Computed values

Crystal & Symmetry & Case & experimental value & Functional & Remark & Result \\
\hline
AlBNP & P3m1 & -3% biaxial strain in the (0001) plane & - & DFT (PBE) & without LO-TO splitting & highest-frequency Γ mode without LO–TO splitting 857 cm-1 \\
WVS2Te2 & - & sheet, biaxial in-plane strain ε = +1.5% & - & DFT (PBEsol) & - & net magnetization 0.0 μB per atom \\
half-Heusler YPdBi & F-43m & - & - & BLYP & - & volume per atom 27 Å^3/atom \\
Mn3GaN & Pm-3m, #221 & - & a = 3.898 Å (perovskite) & DFT (PBEsol) & - & a-axis length 3.726 Å; ρ_calc 7.978 g/cm³; mean nearest-neighbour distance 2.017 Å; distance from nitrogen to the closest atom in its first coordination shell 1.863 Å; distance from nitrogen to the furthest atom in its first coordination sphere 1.863 Å \\
InGaSe2 & R3m & -2.4% biaxial strain in the (0001) plane & - & PBE+D3(BJ) & - & lowest Γ-point phonon frequency excluding acoustic modes (imaginary reported as negative) 46.59 cm-1 \\
InAlN2 & P3m1, #156 & - & Al0.5In0.5N (alloy, wurtzite, P63mc): optical gap = 2.56 eV (film, sputtered on sapphire, degenerate n-type 10^20-10^21 cm-3, Burstein-Moss shifted) & HSE06@PBE & - & calculated minimum direct band gap 1.916 eV \\
SnZrS4 & - & sheet & - & DFT (PBEsol) & - & mean nearest-neighbour distance 2.547 Å; separation of the outermost nuclei along the surface normal 2.932 Å; a-axis length 3.628 Å; b 6.379 Å; mean Zr-site bond distance (CN = 6) 2.566 Å \\
NbWO4 & I-4m2, #119 & - & - & DFT (r2SCAN) & - & volume per atom 11 Å^3/atom \\
RbFeTe2 & C2/c & +1.5% biaxial strain in the (100) plane & - & PET-OMat-S (machine-learned potential) & - & volume per atom 36 Å^3/atom \\
In2Ga2SeTe3 & Fmm2, #42 & under 4.5 GPa pressure & - & DFT (PBE) & - & volume per atom 26 Å^3/atom \\
Pb3CdSSe3 & R3m, #160 & +2% (0001) biaxial strain, out-of-plane dimension fixed & - & hybrid DFT (HSE06) & - & calculated E_g 1.0 eV \\
Mn3Fe3Ga2 & C2/m & - & - & DFT (PBEsol) & - & net magnetization 1.2 μB per atom \\
SiTe2 & Ibam, #72 & - & - & r²SCAN+rVV10 & - & lowest Γ-point phonon frequency excluding acoustic modes (imaginary reported as negative) 44.53 cm-1 \\
GeSi2 & P-3m1, #164 & - & - & DFT (PBEsol) & - & shear modulus (VRH average) 58.90 GPa; Hill Young's modulus E_H 143.7 GPa; elastic stiffness constant C11 172.2 GPa; elastic stiffness constant C12 47.15 GPa; elastic stiffness constant C13 37.66 GPa \\
double perovskite Ba2CaTeO6 & - & - & highest zone-centre phonon = 748 cm⁻¹ (powder, Raman) & DFT (PBEsol) & without LO-TO splitting & highest-frequency Γ mode without LO–TO splitting 735 cm-1 \\
MgCd2ZnTe4 & Pm & at 6 GPa & - & PET-OMAD-S (machine-learned potential) & - & volume per atom 29 Å^3/atom \\
zinc-blende ZnS & F-43m, #216 & - & - & DFT (r2SCAN) & - & total energy with respect to the P63mc structure (form 1) -0.70 meV per atom \\
α-cristobalite SiO2 & P41212 & -1.5% uniaxial strain along [001], other dimensions held & - & non-SCC DFTB (tight binding) & - & lowest Γ-point phonon frequency excluding acoustic modes (imaginary reported as negative) 46.06 cm-1 \\
LiLaAg2 & P4/mmm & - & - & DFT (PBE) & without LO-TO splitting & highest-frequency Γ mode without LO–TO splitting 204 cm-1 \\
HfZrO4 & Pc, #7 & - & - & SevenNet-0+D3(BJ) (machine-learned potential) & - & ΔH_f -3.5 eV atom⁻¹ \\
InGaAl8As10 & Cm & +1% biaxial strain in the (100) plane & - & DFT (PBE) & - & harmonic average of the effective mass of holes over crystal directions 0.189 m_e; E(ε) − E(0) 2.086 meV per atom; average in-plane stress (σ_xx + σ_yy)/2 (tensile > 0) 1.369 GPa \\
LiRh & P-6m2, #187 & - & - & DFT (r2SCAN) & - & D(E) averaged from about 0.2 eV below to about 0.2 eV above E_F 0.829 states/eV per atom \\
La2TiFeO6 & P4/mmm & at 5 GPa & - & r²SCAN+rVV10 & - & DOS at E_F 0.225 states/eV per atom; electron spin polarization in an energy window around E_F -61.17 % \\
hawleyite (CdS) & - & - & a = 5.811 Å (zincblende, 300 K), density = 4.82 g/cm³ (cubic) & DFT (PBEsol) & - & a-axis length 5.835 Å; ρ_calc 4.831 g/cm³; mean nearest-neighbour distance 2.526 Å \\
Co2Ag3 & R-3m, #166 & - & - & DFT (PBE) & - & volume per atom 15 Å^3/atom \\
LaSiGeTaO8 & I-4m2 & -1.5% biaxial strain in the (100) plane & - & DFT (PBE) & - & volume per atom 12 Å^3/atom \\
Ge5Si3 & P3m1, #156 & under 6 GPa pressure & - & DFT (PBE) & - & a-axis length 3.891 Å; c 12.79 Å; ρ_calc 4.430 g/cm³; mean nearest-neighbour distance 2.376 Å; distance from silicon to the closest atom in its first coordination shell 2.343 Å; distance from silicon to the furthest atom in its first coordination sphere 2.382 Å \\
TaVO5 & I4mm, #107 & - & - & PBE+U & - & calculated minimum direct band gap 0.244 eV \\
1T-TaS2 & - & +1% strain applied along the [1-100] axis & unstrained TaS2 (2H, P63/mmc): highest zone-centre phonon = 400 cm⁻¹ (Raman spectroscopy) & PBE+D3(BJ) & without LO-TO splitting & highest-frequency Γ mode without LO–TO splitting 375 cm-1 \\
NbWS2Se2 & Pm, #6 & - & - & PBE+D3(BJ) & - & a-axis length 5.675 Å; b 3.280 Å; c 12.41 Å; ρ_calc 7.174 g/cm³; mean nearest-neighbour distance 2.474 Å; lattice angle β of the conventional cell 90.00 ° \\
NiSnO2Cl2 & - & sheet, uniaxial ε = -0.75% along the shortest lattice translation & - & rSCAN & - & largest on-site spin moment 1.604 Bohr magnetons \\
Ni3CdGe4O8 & Pm, #6 & - & - & DFT (PBE) & not the ground state & D(E) averaged from about 0.4 eV below to about 0.4 eV above E_F 0.311 states/eV per atom; electron spin polarization in an energy window around E_F -65.37 %; largest on-site spin moment 1.490 Bohr magnetons \\